Simulation summary

Mg8Cu2AlZn [P422, tetragonal], -0.5% uniaxial strain parallel to [001] | r²SCAN+D3(BJ) | electronic DOS in a window of about ±0.4 eV centered on the Fermi energy 0.337 states/eV per atom
BaPdCuSi [R3m, rhombohedral] | GGA-PBEsol (remark: without LO-TO splitting) | highest Γ-point phonon frequency 312 cm-1
Al2BP3 [I-4m2, tetragonal], sheared by +6.75% between the [001] and [110] axes | r²SCAN (remark: without LO-TO splitting) | highest Γ-point phonon frequency 658 cm-1
BGa4P4Sb [R3m, rhombohedral] | PBEsol+D3(BJ) | electronic DOS in a window of about ±0.2 eV centered on the Fermi energy 0.112 states/eV per atom
KMgBN2 [I-4m2] | EV93 | me* 0.48 m_e
SnHfO3 [R3m], -1.5% biaxial strain in the (0001) plane | GGA-PBEsol | mean atomic volume 13.9 A^3/atom
Si3N2O3 [Cmcm, orthorhombic] | HSE (remark: doubtful: it relaxed to a cell whose proportions differ from the given one's by over 8%) | heat of formation -1.83 eV atom⁻¹
KCuO [I4/mmm, tetragonal], -1.5% (001) biaxial strain | HSE | mean atomic volume 19.7 A^3/atom; vs experiment: unstrained KCuO (I4/mmm): volume = 19.82 Å³/atom (diffraction)
MnFe2Pt3 [P2/m, monoclinic] | GGA-PBEsol (remark: not the ground state) | magnetic moment per atom 1.72 μB per atom
Ba3NiO4 [R-3c], -2.4% uniaxial strain along [11-20] | r²SCAN (remark: without LO-TO splitting) | highest Γ-point phonon frequency 625 cm-1
hexagonal zinc sulphide, sheared by +4.5% between the [1-100] and [0001] axes | HSE (remark: without LO-TO splitting) | highest Γ-point phonon frequency 334 cm-1; vs experiment: unstrained ZnS (F-43m): highest zone-centre phonon = 276.9 cm⁻¹ (inelastic neutron scattering at room temperature)
Al4PAs2Sb [I-42m, tetragonal], +1% uniaxial strain parallel to [100] | DD-RSH-CAM | computed smallest direct gap 1.776 eV
Ag2SiS3 [Cc] | GGA-PBEsol | θD^el 233.8 K
SrMg2Pb2 [I4/mmm, tetragonal] | PET-MAD-S 1.6 (machine-learned potential) | bulk modulus 33 GPa
VO2 (vanadium dioxide) [P6_3/mmc, hexagonal] | HSE03 | computed bandgap 0.00 eV; vs experiment: VO2 (phase not stated): band gap = 0.6 eV (insulating phase)
BaPt2Al2 [I4/mmm, tetragonal] | HSE12 | mean atomic volume 21.8 A^3/atom